Computed values

formula; space group; system; method; remark; result; experimental value
rutile GeO₂; P4₂/mnm, tetragonal; (001) in-plane biaxial strain of -1%; GGA-PBEsol; -; "frequency of the lowest Γ-point optical mode (negative values denote imaginary frequencies) 148.5 cm^-1; average high-frequency dielectric constant 4.367; direction-averaged n(0) 2.090"; "unstrained GeO2 (P42/mnm): electronic permittivity 4.1 (in the basal plane); unstrained GeO2 (tetragonal, rutile, P42/mnm): refractive index 2.05"
zinc blende GeSi; F4̄3m, cubic; -; r²SCAN; -; bulk elastic modulus 86 GPa; -
Al3AgSn; Cm; at 2.5 GPa; GGA-PBEsol; -; "longest Al–neighbour distance in the first coordination sphere 3.214 Å; relative volume change -3.144 %"; -
delafossite CuRhO2; R-3m; +1.5% shear strain between [0001] and [1-100]; GGA-PBEsol; -; "ΔE vs. the undeformed cell 0.219 meV per atom; shearing stress 0.405 GPa"; -
trigonal HfMoN; P3m1, trigonal; -; GGA-PBEsol; -; Debye temperature (elastic) 457.9 K; -
ZnGeO3; R3m; -; PBE+D3(BJ); -; "ρ_calc 5.204 g/cc; average distance from each atom to its closest neighbor 1.932 Å; cell length a 3.106 Å; lattice constant c 21.31 Å; average Ge-site bond length (6 nearest neighbors) 2.011 Å"; -
zinc blende BeO; -; (111) in-plane biaxial strain of -1.6%; r²SCAN; -; volume 7 A^3/atom; unstrained BeO (P63mc): volume 6.90 Å³/atom (diffraction)
tetragonal CdEu₂Zn; P4/mmm, tetragonal; at a pressure of 3 GPa; RPBE; -; "average vF 5.395 10⁵ m/s; maximum spin magnetic moment on a single atom 6.955 Bohr magnetons"; -
2H-SZn; -; -3% [11̄00] uniaxial strain; HSE06@PBE; -; calculated direct band gap 3.134 eV; unstrained SZn (2H, P63mc): band gap 3.91 eV (2 K, gap at Gamma)
CsLiTa2O6; Fm-3m; -; HSE06@PBE; -; calculated band gap 3.9 eV; -
Mg2LaNi9; R-3m; -; r2SCAN+rVV10; -; "N(E) within ~0.4 eV of EF 0.846 states/eV per atom; maximum spin magnetic moment on a single atom 0.408 Bohr magnetons"; -
cubic SiTi; Fm3̄m, cubic; -; CHGNet 0.3.0 (machine-learned potential); -; volume 16 A^3/atom; -
2H-NbS₂; P6₃/mmc, hexagonal; at a pressure of 2 GPa; PBE+D3(BJ); -; relative volume change -3.581 %; -
rhombohedral Al₃GaMgO₈Zn; R3m, rhombohedral; (0001) in-plane biaxial strain of -1.6%; PET-OMat-S (machine-learned potential); -; "ΔE vs. the undeformed cell 6.505 meV per atom; average in-plane stress (tensile positive) -6.619 GPa"; -
trigonal Ga₂InP₃; P3m1, trigonal; -; GGA-PBEsol; -; harmonic mean of the directional hole effective masses 0.243 m0; -
tetragonal C₅Si₄Sn; I4̄m2, tetragonal; -; PBE+D3(BJ); doubtful: it includes the strain energy of another functional's geometry; ΔEf 0.0 eV/atom; -